{"formula": "K2TaNbO6", "sg": "No. 44", "xc": "r2SCAN meta-GGA", "remark": "without LO-TO splitting", "top optical phonon [cm⁻¹]": 915}
{"formula": "NbWAsP", "sg": "No. 44", "xc": "PET-OMat-S (machine-learned potential)", "remark": "without LO-TO splitting", "top optical phonon [cm⁻¹]": 376}
{"formula": "ordered Mg0.5Cd0.5O", "sg": "No. 166", "case": "under biaxial strain of +2.4% in the (0001) plane", "xc": "r2SCAN meta-GGA", "remark": "without LO-TO splitting", "top optical phonon [cm⁻¹]": 496}
{"formula": "Ca2HgI4", "sg": "No. 166", "xc": "vdW-DF2", "remark": "without LO-TO splitting", "top optical phonon [cm⁻¹]": 210}
{"formula": "KAlS2", "sg": "No. 122", "xc": "PET-OMAD-S+D3(BJ) (machine-learned potential)", "remark": "without LO-TO splitting", "top optical phonon [cm⁻¹]": 466}
{"formula": "TiPt2", "sg": "No. 71", "xc": "HSE06 hybrid DFT", "remark": "without LO-TO splitting", "top optical phonon [cm⁻¹]": 221}
{"formula": "double perovskite Ba2CdWO6", "measured": "highest zone-centre phonon = 845 cm⁻¹ (powder, Raman)", "xc": "HSEsol", "remark": "without LO-TO splitting", "top optical phonon [cm⁻¹]": 882}
{"formula": "TaCr2Mn", "sg": "No. 216", "case": "under biaxial strain of +2.4% in the (111) plane, other dimensions fixed", "xc": "DFT (PBEsol)", "remark": "without LO-TO splitting", "top optical phonon [cm⁻¹]": 264}